DFT results

Task: estimate the DFT-HSE06 result for L10 NiFe in No. 123 (+1.5% uniaxial strain along [100]).
Answer: magnetic moment 2.1 μB/atom
In the lab, unstrained Fe0.5Ni0.5 (alloy, Fm-3m) shows a saturation moment per atom of 1.69 μB (experimental value quoted from Swartzendruber et al.).

Q: What does DFT (LDA) give for Mn6InGaC2 in Fm-3m (+2% uniaxial strain along [001])?
A: The magnetic moment is 1.3 μB/atom.

Q: What does PBEsol+SOC give for Ba2FeO2F2 in I4/mmm?
A: The magnetic moment is 0.5 μB/atom.

Task: estimate the r2SCAN+rVV10 result for η-manganese(II) nitride in No. 139.
Answer: magnetic moment 0.0 μB/atom